At the GFN1-xTB (tight binding) level, ordered Sn0.2Ge0.1Si0.7 [Cm, monoclinic] (+2% (010) biaxial strain) shows an energy relative to the unstrained cell of 8.139 meV/atom and a mean in-plane stress, positive in tension of 2.708 GPa.
At the WC level, NaAg4Sb2 [R-3m, rhombohedral] (uniaxially strained by +3% along [1-100]) shows a density of states within about 0.2 eV of the Fermi level of 0.288 states/eV per atom.
According to PBEsol, Ag3LiS2 [Ibam] (-0.75% uniaxial strain along [100]) has a longest distance from Li to its first shell of neighbours of 2.419 Å.
At the r²SCAN level, Hf4Ti2SiGeO16 [P-4m2, tetragonal] shows a volume of 11.6 Å³/atom.
According to PBE+D3, Ga2AlP3 [Cm, monoclinic] (remark: doubtful: it includes the strain energy of another functional's geometry) has an energy relative to the Imm2 order of -0.407 meV/atom.
According to PBEsol, Ag2Cu3NiSn2 [Pm, monoclinic] has a formation energy of -0.01 eV/atom.
At the PET-MAD-S 1.6 (machine-learned potential) level, Ta5N6 [P63/mcm] (-2% biaxial strain in the (0001) plane) shows a volume of 10.8 Å³/atom. In the lab, unstrained Ta5N6 (P63/mcm) shows a volume of 10.92 Å³/atom (diffraction).
At the PBE level, TiNb [R-3m, rhombohedral] (P = 10 GPa) shows a density of states within about 0.2 eV of the Fermi level of 1.537 states/eV per atom and a mean Fermi velocity of 4.168 10⁵ m/s.